Experimentally, Al2SiO5 (phase not stated) has a formation enthalpy of -619.5 kcal/mol (298 K).
Q: What does r²SCAN give for Al2SiO5 in Cmcm?
A: The E$_{f}$ is -3.1 eV/atom.

Q: What does PBEsol give for Fe-site In ($\mathrm{In_{Fe}}$) in R-phase BFO (1 in 8)?
A: The net spin magnetisation per cell is 5 Bohr magnetons and the maximum spin magnetic moment on a single atom is 3.622 Bohr magnetons.

Q: What does r2SCAN+rVV10 give for NiPd$_{5}$C$_{2}$ in C2 (remark: doubtful: it includes the strain energy of another functional's geometry)?
A: The E$_{f}$ is 0.2 eV/atom.

Task: estimate the HSE03 result for the (100) surface of Sc5PSe4 in I4/m (17.0 Å film) (remark: doubtful: it includes the strain energy of another functional's geometry).
Answer: surface energy 0.9 J/m2

Q: What does r²SCAN give for a neutral F vacancy (site 2 of 3) in ZnVF5 in C2/c (28-atom cell)?
A: The net spin magnetisation per cell is 9 Bohr magnetons and the maximum spin magnetic moment on a single atom is 2.167 Bohr magnetons.

Task: estimate the r²SCAN result for LaTiGe (100) in P4/nmm (8.2 Å film).
Answer: mean density of states in a window of roughly ±0.2 eV centred on E$_{F}$ 0.522 states/eV per atom, spin polarization near the Fermi level 1.74 % and maximum spin magnetic moment on a single atom 0.759 Bohr magnetons

Q: What does r²SCAN give for titanium monosilicide (010) in Cmcm (14.0 Å film)?
A: The work function is 3.5 eV.

Q: What does r²SCAN give for a neutral missing Ga atom ($\mathrm{v_{Ga}}$) (12-fold site) in Sc$_{3}$IrGa$_{5}$ in P31m (27-atom cell)?
A: The mean density of states in a window of roughly ±0.4 eV centred on E$_{F}$ is 0.403 states/eV per atom.

Task: estimate the MACE-MPA-0 (machine-learned potential) result for NdCuAl$_{3}$ in I4mm.
Answer: average volume per atom 19 Å3/atom

Q: What does r²SCAN give for BaAg$_{4}$Zn$_{4}$ (101) in I4/m (8.1 Å film)?
A: The mean nearest-neighbour (NN) spacing is 2.663 Å, the film thickness (nucleus to nucleus) is 6.064 Å and the shortest interatomic distance is 2.538 Å.

Q: What does PBEsol give for ordered Cd$_{0.2}$Hg$_{0.8}$Se$_{0.6}$S$_{0.2}$Te$_{0.2}$ in C222$_{1}$?
A: The average volume per atom is 29 Å3/atom.

Task: estimate the HSE06 result for PbSnSSe (010) in Cm (10.6 Å film).
Answer: IP 5.2 eV

Q: What does HSE06 give for Zr2TaGe2 in P4/mbm?
A: The E$_{f}$ is -0.8 eV/atom.

Q: What does BEEF-vdW give for As-site Ge ($\mathrm{Ge_{As}}$) (site 4 of 7) in In$_{6}$GaAs$_{7}$ in R3m (14.3% Ge)?
A: The theoretical ε(lowest unoccupied) − ε(highest occupied) is 0.000 eV.

Q: What does LDA give for the (110) surface of MgZrPdCu in F-43m (6.8 Å film)?
A: The work function is 4.0 eV.

Q: What does PET-OMat-S (machine-learned potential) give for Si-site Pb ($\mathrm{Pb_{Si}}$) (3-fold site) in Sc$_{2}$FeSi$_{2}$ in C2/m (1 in 12)?
A: The energy of substitution is 2.8 eV.

Task: estimate the r²SCAN result for ordered Hf$_{0.5}$Zr$_{0.5}$TiCN in C2/m.
Answer: mean Ti–neighbor distance (6 nearest neighbors) 2.192 Å and mean Zr–neighbor distance (6 nearest neighbors) 2.267 Å

Task: estimate the HSE12s result for La$_{5}$RuSn$_{2}$ (010) in Pbam (18.7 Å film) (remark: doubtful: it includes the strain energy of another functional's geometry).
Answer: surface energy 0.8 J/m2

Q: What does LDA give for AgPSe (100) in Pnma (12.3 Å film)?
A: The work function is 4.8 eV.

Task: estimate the HSE06 result for ordered Mg$_{0.4}$Zn$_{0.6}$S in C2.
Answer: average volume per atom 21 Å3/atom

Task: estimate the PBEsol result for Y-site Hf ($\mathrm{Hf_{Y}}$) (next to 2 Pt, 1 S and 3 Se) in Y$_{4}$PtSe$_{2}$S in P2/m (1 in 16).
Answer: mean density of states in a window of roughly ±0.4 eV centred on E$_{F}$ 0.522 states/eV per atom

Q: What does PBEsol give for a neutral Sc antisite on the Pd site ($\mathrm{Sc_{Pd}}$) in full-Heusler ScPd$_{2}$Pb (32-atom cell)?
A: The mean density of states in a window of roughly ±0.4 eV centred on E$_{F}$ is 0.510 states/eV per atom.

Task: estimate the PBEsol result for Cu$_{3}$Nb$_{2}$O$_{8}$ in P$\bar{1}$ (remark: not the ground state; doubtful: two programs disagree under PBEsol).
Answer: mean density of states in a window of roughly ±0.4 eV centred on E$_{F}$ 0.295 states/eV per atom

Q: What does HSE06 give for MgY$_{4}$Te$_{5}$ in I4/m (remark: doubtful: it includes the strain energy of another functional's geometry)?
A: The E$_{f}$ is -1.4 eV/atom.

Q: What does HSE06 give for Ni-site Pd ($\mathrm{Pd_{Ni}}$) in Li$_{2}$NiO$_{3}$ in C2/m (1 in 12)?
A: The length of lattice vector a is 4.845 Å, the cell length b is 8.382 Å, the c-axis lattice parameter is 4.956 Å, the average nearest-neighbor distance at the 6-coordinate dopant site is 1.968 Å and the relative change in volume per atom is 1.235 %.

Task: estimate the BEEF-vdW result for Au-site Pt ($\mathrm{Pt_{Au}}$) (5-fold site) in La$_{2}$IrAu$_{3}$Ga$_{4}$ in C222 (1 in 9) (remark: doubtful: it includes the strain energy of another functional's geometry).
Answer: energy of substitution -0.9 eV

Task: estimate the rVV10 result for a nanosheet of ordered Sn$_{0.5}$Ge$_{0.5}$SSe in P2$_{1}$/m (4 layers) (remark: doubtful: the gap is so narrow that the bands may be inverted).
Answer: m$_{e}$* 0.24 m₀

In the lab, undoped Sr2SnO4 (Cmce) shows an optical gap of 4.6 eV (roughly, at an unstated temperature, by optical absorption).
Task: estimate the r2SCAN+D3(BJ)-ATM result for Sc substituting for Sr in Sr2SnO4 in P42/ncm (1 in 8).
Answer: theoretical largest energy gap near the Fermi level 3.191 eV and theoretical ε(lowest unoccupied) − ε(highest occupied) 0.000 eV

Q: What does vdW-DF2 give for VWPd in P4/nmm (remark: doubtful: it includes the strain energy of another functional's geometry)?
A: The ΔE$_{mix}$ vs. P4/nmm V$_{2}$Pd and P4/nmm W$_{2}$Pd is 30.54 meV/atom.

Q: What does PBEsol give for a neutral Pt vacancy (next to 8 Pt and 4 W) in WPt6Ni in P4/mmm (32-atom cell) (remark: doubtful)?
A: The net spin magnetisation per cell is 1.359 Bohr magnetons.

Q: What does HSE06 give for a (101) film of Nb2Pt (about 12 Å thick, with Ta for the outermost Nb)?
A: The theoretical energy band gap is 0.0 eV.

Task: estimate the rMS-RPBEl result for CsCeS2 in R-3m.
Answer: net magnetization 0.3 μ_B/atom